First-principles data

Q: What does hybrid DFT (HSE06) give for tetragonal SrTiSb (space group I4/mmm) (remark: without LO-TO splitting)?
A: The top zone-centre optical mode is 230 1/cm.

Q: What does PET-OMAD-S (machine-learned potential) give for Al2PSb (space group P3m1) (+3% biaxial strain in the (0001) plane, other dimensions held) (remark: without LO-TO splitting)?
A: The top zone-centre optical mode is 382 1/cm.

Q: What does DFT (PBEsol) give for monoclinic ordered Ge0.125Si0.875 (space group Cm) (-2.4% (001) biaxial strain) (remark: without LO-TO splitting)?
A: The top zone-centre optical mode is 522 1/cm.

Q: What does DFT (PBEsol) give for TaPt5 (space group C2/m) (-3% biaxial strain in the (001) plane) (remark: without LO-TO splitting)?
A: The top zone-centre optical mode is 200 1/cm.

Task: estimate the DFT (PBEsol) result for tetragonal Na2HgSiS4 (space group I-42m) (-4.5% axial strain in the [110] direction) (remark: without LO-TO splitting).
Answer: top zone-centre optical mode 543 1/cm

Q: What does DFT (r2SCAN) give for tetragonal Hf2Pd3Ag (space group P4mm) (+1% axial strain in the [001] direction) (remark: without LO-TO splitting)?
A: The top zone-centre optical mode is 182 1/cm.

Q: What does SOGGA give for W2MoPt (space group P4/mmm) (remark: without LO-TO splitting)?
A: The top zone-centre optical mode is 228 1/cm.

Q: What does MACE-MPA-0 (machine-learned potential) give for monoclinic NbSi3C4 (space group Cm) (remark: without LO-TO splitting)?
A: The top zone-centre optical mode is 658 1/cm.

Q: What does DFT (r2SCAN) give for cubic ScRhNiHg (space group F-43m) (remark: without LO-TO splitting)?
A: The top zone-centre optical mode is 213 1/cm.

Q: What does DFT (r2SCAN) give for rhombohedral NaRhBr6 (space group R-3) (remark: without LO-TO splitting)?
A: The top zone-centre optical mode is 227 1/cm.

Q: What does PET-OMat-S (machine-learned potential) give for tetragonal ZrCrN (space group P4/nmm) (remark: without LO-TO splitting)?
A: The top zone-centre optical mode is 516 1/cm.

Task: estimate the hybrid DFT (HSE06) result for orthorhombic NaLi2Zr3Rh3Sn3 (space group Imm2) (at p = 3 GPa) (remark: without LO-TO splitting).
Answer: top zone-centre optical mode 411 1/cm

Task: estimate the DFT (r2SCAN) result for trigonal Ta2WSiC4 (space group P3m1) (+0.8% (0001) biaxial strain) (remark: without LO-TO splitting).
Answer: top zone-centre optical mode 725 1/cm

As measured, unstrained HgS (P3121) has a highest zone-centre phonon of 342 cm⁻¹ (Raman and infrared spectroscopy).
Q: What does r2SCAN+D3(BJ) give for cinnabar (mercury sulfide) (+0.75% [0001]/[1-100] shear strain) (remark: without LO-TO splitting)?
A: The top zone-centre optical mode is 343 1/cm.

Q: What does HSE03 give for tetragonal Pd2AgZn (space group P4/mmm) (remark: without LO-TO splitting)?
A: The top zone-centre optical mode is 205 1/cm.

Task: estimate the DFT (r2SCAN) result for monoclinic InGa2Al2As5 (space group Cm) (remark: without LO-TO splitting).
Answer: top zone-centre optical mode 361 1/cm

Q: What does DFT (r2SCAN) give for cubic ScZr3N (space group Pm-3m) (remark: without LO-TO splitting)?
A: The top zone-centre optical mode is 467 1/cm.

Q: What does DFT (PBEsol) give for L21 MnCo2Al (remark: without LO-TO splitting)?
A: The top zone-centre optical mode is 359 1/cm.

Task: estimate the HISS result for NbRuIrCo (space group Pmmm) (at 3 GPa) (remark: without LO-TO splitting).
Answer: top zone-centre optical mode 249 1/cm

Task: estimate the HISS result for tetragonal MgCu2Ga (space group P4/mmm) (+3.6% [100]/[001] shear strain) (remark: without LO-TO splitting).
Answer: top zone-centre optical mode 302 1/cm

Q: What does PET-OMat-S (machine-learned potential) give for orthorhombic Mo2Ru3Cu2Rh (space group Amm2) (remark: without LO-TO splitting)?
A: The top zone-centre optical mode is 243 1/cm.

Q: What does DFT (PBEsol) give for hexagonal CdTi4SnC2 (space group P-6m2) (remark: without LO-TO splitting)?
A: The top zone-centre optical mode is 641 1/cm.

Task: estimate the Stillinger-Weber (force field) result for tetragonal ordered CdS0.6Te0.4 (space group I-4m2) (-1.5% axial strain in the [001] direction) (remark: without LO-TO splitting).
Answer: top zone-centre optical mode 377 1/cm

Q: What does PET-MAD-S 1.6 (machine-learned potential) give for tetragonal La3ZnIn2 (space group P4/mmm) (remark: without LO-TO splitting)?
A: The top zone-centre optical mode is 116 1/cm.

Task: estimate the PET-OMat-S+D3(BJ) (machine-learned potential) result for NaGeP (space group P3m1) (remark: without LO-TO splitting).
Answer: top zone-centre optical mode 370 1/cm

Experimentally, LaNbO4 (C2/c) has a highest zone-centre phonon of 803 cm⁻¹ (at room temperature, by Raman spectroscopy, on a polycrystal).
Task: estimate the DFT (r2SCAN) result for LaNbO4 (space group I41/a) (+1.6% biaxial strain in the (001) plane) (remark: without LO-TO splitting).
Answer: top zone-centre optical mode 798 1/cm

Task: estimate the PET-MAD-S 1.6 (machine-learned potential) result for Ra2CdSeO6 (space group Fm-3m) (remark: without LO-TO splitting).
Answer: top zone-centre optical mode 581 1/cm

Q: What does r2SCAN+D3(BJ) give for orthorhombic BFCl2 (space group Cmcm) (at p = 3 GPa) (remark: without LO-TO splitting)?
A: The top zone-centre optical mode is 1274 1/cm.

Task: estimate the DFT (PBEsol) result for Li4AuI2Cl (space group P2/m) (remark: without LO-TO splitting).
Answer: top zone-centre optical mode 364 1/cm

Q: What does DFT (PBEsol) give for tetragonal Mn4Al3Si (space group P4/mmm) (+1.5% (001) biaxial strain) (remark: without LO-TO splitting)?
A: The top zone-centre optical mode is 361 1/cm.

Task: estimate the MACE-MPA-0 (machine-learned potential) result for TaPd5 (space group Cmmm) (+2.4% biaxial strain in the (010) plane, other dimensions held) (remark: without LO-TO splitting).
Answer: top zone-centre optical mode 181 1/cm

Q: What does MACE-MPA-0 (machine-learned potential) give for cubic InTe (indium monotelluride) (space group Fm-3m) (+2.4% equibiaxial strain in (111), other strain components zero) (remark: without LO-TO splitting)?
A: The top zone-centre optical mode is 53 1/cm.